A Sn_Ir center in trigonal Sc6IrTe2 [No. 157] (1 in 6) was studied in DFT-PBEsol, where its substitution energy E_sub equals 0.64 eV.
Within DFT (r2SCAN), trigonal BaSrMgH6 [No. 156] is found to have an average volume per atom of 13.1 Å^3/atom.
TaRh2 [Cmmm] was studied in DFT (r2SCAN), where its formation energy from the elements equals -0.63 eV atom⁻¹.
A Mo_V center (next to 8 V) in cubic V7Co [No. 229] (1 in 28) was studied in DFT-PBEsol, where its substitution energy E_sub equals -0.24 eV.
The (100) surface of orthorhombic Ag2GeS2Te [No. 44] (8.3 Å film) was studied in SevenNet-0 (machine-learned potential), where its surface formation energy equals 0.20 J/m^2.
Within DFT (r2SCAN), the (010) surface of orthorhombic TiPtSi2 [No. 31] (11.1 Å film) is found to have a surface formation energy of 1.63 J/m^2.
Within DFT-PBEsol, a neutral Xe_i center in rhombohedral Ag2Al3 [No. 166] (35-atom cell) is found to have a density of states within about 0.4 eV of the Fermi energy of 0.285 states/eV per atom.
MgZnO2 [P-421m] was studied in DFT (LDA), where its calculated largest spacing between adjacent energy levels near the Fermi level equals 1.684 eV and its calculated HOMO-LUMO energy gap ΔEHL equals 1.684 eV. In the lab, MgZnO2 (alloy, P63mc) shows a band gap of 4.5 eV (film).
Within DFT-PBEsol, the (110) surface of tetragonal Zr4CrZn3 [No. 123] (4.6 Å film) is found to have a density of states within about 0.2 eV of the Fermi energy of 1.160 states/eV per atom, a spin polarization near the Fermi level of -8.93 % and a largest atomic spin magnetic moment of 0.784 Bohr magnetons.
rhombohedral SnCdSe2 [No. 160] was studied in HSE06+D3 (remark: doubtful: two programs disagree under rev-vdW-DF2), where its average volume per atom equals 30.8 Å^3/atom.
W6CoNi3Al6 [P-6] was studied in DFT-PBEsol, where its average volume per atom equals 14.3 Å^3/atom.
An In_Ge center in tetragonal zinc germanate [No. 141] (1 in 4) was studied in PET-OMat-S (machine-learned potential), where its substitution energy E_sub equals 2.02 eV.
Within DFT (r2SCAN), the (110) surface of triclinic RbSnCl2I [No. 2] (13.8 Å film) is found to have a surface formation energy of 0.10 J/m^2.
Within DFT (r2SCAN), the (11-20) surface of rhombohedral Co2NiAl4 [No. 160] (6.8 Å film) is found to have a net spin moment of 0.43 Bohr magnetons per atom.
A neutral Sb vacancy in K2AuSb [Cmcm] (32-atom cell) was studied in DFT (r2SCAN), where its total spin magnetic moment of the cell equals 1 Bohr magnetons and its largest atomic spin magnetic moment equals 0.041 Bohr magnetons.
Within DD-RSH-CAM, rhombohedral SrSnF6 [No. 148] is found to have a calculated largest spacing between adjacent energy levels near the Fermi level of 13.60 eV and a calculated HOMO-LUMO energy gap ΔEHL of 13.60 eV.
A two-dimensional crystal of monoclinic Sb4S3Te3 [No. 10] (2 layers) was studied in TPSS, where its ionization energy equals 4.92 eV.
orthorhombic Cs2MgCdSbAs [No. 24] was studied in DFT (LDA), where its formation energy from the elements equals -0.65 eV atom⁻¹.
monoclinic La3Co2Ga3 [No. 12] was studied in DFT-PBEsol (remark: without LO-TO splitting), where its ω_max(Γ) equals 277 1/cm.
trigonal RbNaPb2As2 [No. 156] was studied in HISS, where its calculated electronic band gap equals 0.56 eV.
Within r²SCAN+D3(BJ), a neutral V_I center (site 2 of 2) in orthorhombic iodine [No. 63] (32-atom cell) is found to have a mean outward relaxation of the nearest neighbours around the defect of -0.727 Å and a maximum host-atom displacement of 0.919 Å.
Within PET-OMAD-S (machine-learned potential), orthorhombic YZn4Ga2 [No. 65] is found to have a formation energy from the elements of -0.33 eV atom⁻¹.
monoclinic In3Se4 [No. 12] was studied in HISS, where its density of states within about 0.2 eV of the Fermi energy equals 0.135 states/eV per atom.
The (110) surface of Ge2Si3 [C2/c] (14.0 Å film, hydrogen-capped) was studied in DFT (LDA), where its calculated minimum direct band gap equals 1.522 eV.
A neutral Te vacancy (site 3 of 4) in Zr3TiTe8 [C2/m] (24-atom cell) was studied in HSE03, where its density of states within about 0.4 eV of the Fermi energy equals 0.289 states/eV per atom.
A B_Si center (site 11 of 11) in monoclinic Ge5Si11 [No. 8] (1 in 22) was studied in DFT-PBEsol, where its calculated largest spacing between adjacent energy levels near the Fermi level equals 0.312 eV and its calculated HOMO-LUMO energy gap ΔEHL equals 0.000 eV.
Within hybrid DFT (HSE06), the (110) surface of cubic Sr2P [No. 227] (11.0 Å film) is found to have a calculated electronic band gap of 0.00 eV.
The (110) surface of W5Mo [P4/mmm] (6.7 Å film) was studied in DFT (r2SCAN), where its workfunction equals 4.87 eV.
Within AM05, an In_Pd center (next to 3 Al and 8 Mg) in hexagonal Mg4Pd2GaAl [No. 187] (1 in 8) (remark: doubtful) is found to have a density of states within about 0.4 eV of the Fermi energy of 0.254 states/eV per atom.
The (010) surface of orthorhombic Ca3Pd2Au [No. 65] (14.8 Å film) was studied in DFT (r2SCAN), where its surface formation energy equals 0.78 J/m^2.
Within DFT (r2SCAN), an As_Se center in trigonal Pb2SnS2Se [No. 164] (1 in 4) is found to have a cell parameter a of 4.199 Å, a c of 10.39 Å, an average distance from the dopant site to its 6 nearest neighbors of 2.972 Å and a relative change in mean atomic volume of -1.605 %.
orthorhombic Sr2Pt4Zn3Ga [No. 21] was studied in DFT (r2SCAN), where its cell parameter a equals 6.066 Å, its unit cell dimension b equals 6.099 Å and its c equals 10.52 Å.